formula  symmetry  case  observed  method  remark  result
Li4NiSi2O7  Cc  -  -  r²SCAN  -  maximum local spin moment 1.690 μ_B
La8Rh2Co3  Pm-3m  -  -  GGA-PBE  -  maximum local spin moment 0.000 μ_B
NiAl4O7  Cmcm  -  -  r²SCAN  -  maximum local spin moment 1.720 μ_B
CrAlO2Cl2  Pmm2  ε_[010] = +1.5%, uniaxial  -  GGA-PBE  -  maximum local spin moment 2.394 μ_B
Cs3V3C2O12  P-62m  -  -  r²SCAN  -  maximum local spin moment 0.870 μ_B
Pb2HfRuO6  I4/m  -  -  HSE03  -  maximum local spin moment 1.474 μ_B
Sr2InVO5  Ima2  -  -  PBE+U  -  maximum local spin moment 1.890 μ_B
VCuI2F  C2/m  external pressure of 1.5 GPa  -  WC  doubtful: differences from other cells or methods may come from unequal k-meshes, smearings or other settings  maximum local spin moment 2.510 μ_B
Sr2TiCoO6  P4/mmm  +3% uniaxial strain along [001]  -  GGA-PBEsol  doubtful: the k-mesh, or the interpolation on it, may be too coarse  maximum local spin moment 1.292 μ_B
CoBr2  P-3m1  magnetic moments reversed on every other (10-11) plane  CoBr2 (P-3m1): ordered moment 2.8 μB (for Co, neutron diffraction)  rev-vdW-DF2  -  maximum local spin moment 2.231 μ_B; ΔE vs. the FM-initialized calculation -4.22 meV per Co atom
monoclinic MnSb2S4  -  -  -  r²SCAN+rVV10  -  maximum local spin moment 4.388 μ_B
CrPS4  C2/m  -  ordered moment 2.8 μB (for Cr, 3 K, neutron powder diffraction)  r²SCAN+rVV10  -  maximum local spin moment 2.992 μ_B
Pb2FeAsO6  Fm-3m  external pressure of 5 GPa  -  PW91  -  maximum local spin moment 3.891 μ_B
FeBi6Ti4O18  Fmm2  -  -  r²SCAN  -  maximum local spin moment 3.680 μ_B
rutile MnF2  P42/mnm  -  ordered moment 5.12 μB (for Mn, neutron powder diffraction)  PBE+U  not the ground state  maximum local spin moment 4.509 μ_B
Nd2AlGaO6  R-3  -1.5% equibiaxial strain in (0001)  -  revTPSS  -  maximum local spin moment 2.787 μ_B